Computed values

When RbK2VF7 (space group P4/mbm) is calculated with PBE+U, the largest spin moment on one atom is 0.980 μB.

When ZnFeAlO4 (space group Imma) is calculated with DFT (r2SCAN), the largest spin moment on one atom is 4.140 μB.

When Rb2Ni2Ge2O7 (space group P-31m) is calculated with PBE+U, the largest spin moment on one atom is 1.800 μB.

We ran hybrid DFT (HSE06) on Sr4Fe4O11 (space group Cmmm) (-3% uniaxial strain along [001]) and found that its largest spin moment on one atom is 4.125 μB. Experiment gives unstrained Sr4Fe4O11 (Cmmm) an ordered moment of 3.55 μB (for Fe, the largest, as the other Fe site stays paramagnetic).

When CoZnO2 (space group Cm) is calculated with DFT-PBEsol, the largest spin moment on one atom is 2.273 μB.

We ran RPBE on kesterite-type Cu2MnSnS4 and found that its largest spin moment on one atom is 4.348 μB. Experimentally, Cu2MnSnS4 (I-42m) has an ordered moment of 4.28 μB (single crystal, for Mn, 2 K, single-crystal neutron diffraction).

When TlInV4O9 (space group C2/m) is calculated with DFT (r2SCAN), the largest spin moment on one atom is 1.140 μB.

We ran DFT-PBEsol on IrMn (space group P4/mmm) (+3% uniaxial strain along [110]) (remark: doubtful) and found that its largest spin moment on one atom is 1.098 μB.

When AgCuFeO2 (space group Pnma) is calculated with PBE+U, the largest spin moment on one atom is 3.960 μB.

We ran DFT (r2SCAN) on KSrMnO3 (space group Cmce) and found that its largest spin moment on one atom is 3.630 μB.

When Na2MnO3 (space group C2/m) is calculated with DFT (r2SCAN) (remark: not the ground state), the largest spin moment on one atom is 2.890 μB.

We ran hybrid DFT (HSE06) on MoHfO4 (space group Cmmm) (at 8 GPa) and found that its largest spin moment on one atom is 1.121 μB.

When Cs2VPbCl6 (space group Fm-3m) is calculated with revPBE, the largest spin moment on one atom is 2.823 μB.

When CdMnZnS3 (space group Imm2) (+1.5% biaxial strain in the (001) plane) is calculated with SCAN, the largest spin moment on one atom is 4.237 μB.

We ran DFT (r2SCAN) on LiMnF3 (space group R-3) (-1.5% biaxial strain in the (11-20) plane, other dimensions held) and found that its largest spin moment on one atom is 4.590 μB, its energy relative to the unstrained cell is 3.243 meV/atom and its mean in-plane stress, positive in tension is -2.541 GPa.

We ran r2SCAN+rVV10 on BiRuO3 (space group R3m) (on the lattice of BiAlO3) (remark: doubtful) and found that its largest spin moment on one atom is 0.788 μB.